DFT results

With DFT-HSE06, we obtain for MoSnTa2S6Se2 (space group Pm) (1 + 1 superlattice) a density of states N(E) averaged over approximately EF ± 0.4 eV of 0.265 states/eV per atom.
With DFT-PBEsol, we obtain for Ir7Ni4Co (space group Cmmm) a density of states N(E) averaged over approximately EF ± 0.4 eV of 1.348 states/eV per atom.
With DFT-PBEsol, we obtain for Pb2Ir (space group Fm-3m) a density of states N(E) averaged over approximately EF ± 0.4 eV of 0.443 states/eV per atom.
With BEEF-vdW, we obtain for Sn4S5Se2Te (space group P3m1) a density of states N(E) averaged over approximately EF ± 0.4 eV of 0.162 states/eV per atom.
Calculations on SnAgCo2 (space group P4/mmm) with DFT-PBEsol yield a density of states N(E) averaged over approximately EF ± 0.4 eV of 1.118 states/eV per atom, a degree of spin polarisation around EF of -49.33 %, a Γ-point frequency of the computational cell's topmost phonon branch of 244.8 cm-1, a largest atomic spin magnetic moment of 0.640 μB, a K_MCA (> 0 for an easy axis) of -1.565 MJ/m³ and an orbital contribution to the magnetic moment of the most magnetic element of 0.042 μB.
With SCAN+rVV10, we obtain for NiCoTa4 (space group Cmme) (1 + 1 superlattice) a density of states N(E) averaged over approximately EF ± 0.4 eV of 0.852 states/eV per atom.
With DFT (LDA), we obtain for FeLaGe (space group P4/nmm) a density of states N(E) averaged over approximately EF ± 0.4 eV of 0.948 states/eV per atom.
With DFT-PBEsol, we obtain for GaCo3Sc2Zr2 (space group P4/mmm) (4 + 4 superlattice) a density of states N(E) averaged over approximately EF ± 0.4 eV of 0.771 states/eV per atom, a degree of spin polarisation around EF of 4.17 %, a largest atomic spin magnetic moment of 0.459 μB, a MAE per atom (> 0 for easy axis) of 0.002 meV/atom, a K_MCA (> 0 for an easy axis) of 0.016 MJ/m³ and an orbital contribution to the magnetic moment of the most magnetic element of 0.019 μB.
Calculations on In4SeS (space group Amm2) with DFT-r2SCAN yield a density of states N(E) averaged over approximately EF ± 0.4 eV of 0.239 states/eV per atom.
With N12, we obtain for GaInFe2Ru2Cr2 (space group P-4m2) (1 + 1 superlattice) a density of states N(E) averaged over approximately EF ± 0.4 eV of 1.038 states/eV per atom, a degree of spin polarisation around EF of 57.81 % and a largest atomic spin magnetic moment of 1.775 μB.
Calculations on Ge2BiAsSe2 (space group Cm) (1 + 1 superlattice) with rev-vdW-DF2 yield a density of states N(E) averaged over approximately EF ± 0.4 eV of 0.187 states/eV per atom.
Calculations on Ga2Zr6CN (space group Amm2) (2 + 2 superlattice) with mTASK yield a density of states N(E) averaged over approximately EF ± 0.4 eV of 0.504 states/eV per atom.
Calculations on CoIrWMo (space group P4/mmm) (2 + 2 superlattice) with DFT-PBEsol yield a density of states N(E) averaged over approximately EF ± 0.4 eV of 0.656 states/eV per atom.
With WC, we obtain for cadmium selenide (space group P63/mmc) a density of states N(E) averaged over approximately EF ± 0.4 eV of 0.136 states/eV per atom.
Calculations on Au2In2Sn (space group P3m1) with TM yield a density of states N(E) averaged over approximately EF ± 0.4 eV of 0.418 states/eV per atom.
Calculations on ZrNbVMn (space group P4/mmm) (1 + 1 superlattice) with DFT-PBEsol yield a density of states N(E) averaged over approximately EF ± 0.4 eV of 0.993 states/eV per atom.
With DFT (LDA), we obtain for Ir5Cu5In2 (space group P2/m) (1 + 1 superlattice) a density of states N(E) averaged over approximately EF ± 0.4 eV of 1.089 states/eV per atom.
With BEEF-vdW, we obtain for Nb2SiC (space group P63/mmc) a density of states N(E) averaged over approximately EF ± 0.4 eV of 0.392 states/eV per atom.
Calculations on Ta2ZrN (space group P4/nmm) with BEEF-vdW yield a density of states N(E) averaged over approximately EF ± 0.4 eV of 0.684 states/eV per atom.
Calculations on full-Heusler AlFeCo2 with PBEsol+SOC yield a density of states N(E) averaged over approximately EF ± 0.4 eV of 0.488 states/eV per atom, a largest atomic spin magnetic moment of 2.692 μB and a magnitude of the largest atomic orbital magnetic moment of 0.050 μB. When CoFe0.5Al0.5 (Pm-3m) is measured, the ordered moment is 2.68 μB (film, 10 nm, for Fe, 300 K, XMCD sum rules).
Calculations on Pt6AlGa (space group R-3m) (2 + 2 superlattice) with DFT-r2SCAN yield a density of states N(E) averaged over approximately EF ± 0.4 eV of 0.576 states/eV per atom.
With DFT-r2SCAN, we obtain for PtIrSi2 (space group Pmc21) (1 + 1 superlattice) a density of states N(E) averaged over approximately EF ± 0.4 eV of 0.147 states/eV per atom.
Calculations on Cu2PdAuSn2 (space group P4/nmm) (2 + 2 superlattice) with DFT-HSE06 yield a density of states N(E) averaged over approximately EF ± 0.4 eV of 0.272 states/eV per atom.
With WC, we obtain for Al2PSb (space group R-3m) a density of states N(E) averaged over approximately EF ± 0.4 eV of 0.366 states/eV per atom.